crystal & symmetry & case & method & remark & result & experiment \\
\hline
SnGeS2Se2 & P21/m & sheet, 1 layer & HSE06 & doubtful & me* 0.35 m_e & - \\
RhAl3 & P42/mnm & Ir substituting for Rh, 1 in 8 & LAK & doubtful: it includes the strain energy of another functional's geometry & substitution energy E_sub -0.3 eV & - \\
MgRuIrGe & F-43m, cubic & (110) slab, 8.5 Å film & WC & - & density of states within about 0.2 eV of the Fermi energy 0.772 states/eV per atom & - \\
AgBC₄PN₃ & R3m, rhombohedral & - & PET-MAD-S 1.6 (machine-learned potential) & - & frequency of the highest optical mode at Γ in the computed cell 2157 cm⁻¹ & - \\
Sr2SnO4 & P42/ncm & Re substituting for Sn, 1 in 4 & HSE06 & doubtful & calculated largest energy gap near the Fermi level 2.307 eV & undoped Sr2SnO4 (Cmce): optical gap = 4.6 eV (roughly, at an unstated temperature, by optical absorption) \\
KBa2O6I & R-3 & neutral F interstitial, 30-atom cell, from the pure elements & HSE06 & doubtful: it includes the strain energy of another functional's geometry & formation energy -0.3 eV & - \\
BiSbS₂I₂ & Pmn2₁, orthorhombic & - & PET-OMat-S+D3(BJ) (machine-learned potential) & - & lowest Γ-point phonon frequency excluding acoustic modes (imaginary reported as negative) 27.18 cm⁻¹ & - \\
Ta₅Se₂ & I4/mmm, tetragonal & - & PET-OMat-S (machine-learned potential) & doubtful: it includes the strain energy of another functional's geometry & formation energy from the elements -0.4 eV per atom & - \\
Ca₄Pd₂Au & R-3m, rhombohedral & - & PET-MAD-S 1.6 (machine-learned potential) & - & arithmetic mean of the Voigt and Reuss shear moduli 16.48 GPa; isotropic Young's modulus in the Voigt–Reuss–Hill (VRH) scheme 43.86 GPa; C11 62.99 GPa; C12 36.53 GPa; C13 32.27 GPa; C33 61.35 GPa & - \\
Zr2TiRuN4 & P21/m & - & r2SCAN & - & unit cell dimension a 5.173 Å; b 3.221 Å; c 10.43 Å; D_calc 7.449 g/cc; average nearest-neighbor distance 2.151 Å; interaxial angle β in the conventional cell 96.21 ° & - \\
ScSbSeTe₂ & C2/m, monoclinic & two-dimensional (2D) nanosheet, 1 layer & r²SCAN+D3(BJ) & - & formation energy from the elements -0.9 eV per atom & - \\
PdZnF₄ & I-4, tetragonal & neutral Pd monovacancy (V_Pd), 24-atom cell & PBEsol+DMFT & - & largest long-lived d-shell local moment in the paramagnetic state 0.999 μB; maximum instantaneous local moment of a d shell 1.207 μB & - \\
Pt₆Cu₅Al & C2/m, monoclinic & - & PBEsol & - & density of states within about 0.4 eV of the Fermi energy 0.643 states/eV per atom & - \\
CaNiCu₄ & P-6m2, hexagonal & Mg dopant on a Ca site (Mg_Ca), 25% Mg & r2SCAN & - & unit cell dimension a 4.948 Å; c 3.981 Å; doped-site bond distance d_avg, averaged over the 18 nearest neighbours 3.033 Å; relative change in mean atomic volume -1.848 % & - \\
KCdFBr₂ & P2₁/m, monoclinic & - & HSE06 & - & formation energy from the elements -1.8 eV per atom & - \\
Ag₆Al & - & slab model of the (101) surface, about 9 Å thick ({771} on the underlying cubic axes), with Cu for the outermost Ag & PBEsol & - & calculated band gap 0.0 eV & - \\
ordered Zn₀.₂₅Hg₀.₇₅Te & Pmn2₁, orthorhombic & - & Stillinger-Weber (force field) & - & bulk modulus B0 45 GPa & - \\
Ba₃Au₄Cu₂ & C2/m, monoclinic & (010) slab, 6.9 Å film & HSE06 & - & work function 2.8 eV & - \\
CsRbO & R3m, rhombohedral & - & SevenNet-l3i5 (machine-learned potential) & - & lowest Γ-point phonon frequency excluding acoustic modes (imaginary reported as negative) 53.79 cm⁻¹ & - \\
double perovskite Sr2AlTaO6 & Fm-3m & Cd substituting for Ta, 1 in 4 & HSE06 & - & calculated largest energy gap near the Fermi level 4.106 eV; calculated gap between the highest occupied and lowest unoccupied levels 0.000 eV; total spin magnetic moment of the cell 3 μB; maximum local spin moment 0.381 μB & - \\
TaMoSe₄ & Pmma, orthorhombic & - & rev-vdW-DF2 & - & density of states within about 0.4 eV of the Fermi energy 0.565 states/eV per atom & - \\
SrMg2InGe & I4mm & (100) surface, 6.8 Å film & r²SCAN+SOC & - & E_surf 0.9 J/m2 & - \\
RhHg₂ & P4/mmm, tetragonal & neutral Rh monovacancy (V_Rh), 24-atom cell, Rh-rich & r2SCAN & - & formation energy 0.6 eV & - \\
Ba₂IrO₃ & Immm, orthorhombic & - & PBEsol & - & mean atomic volume 17 Å3/atom & - \\